C6H18B10O2 (P-1): calculated and measured properties

Volume: calculated: r²SCAN+rVV10 8.45 Å³/atom | lab: 9.27 Å³/atom (293 K, diffraction)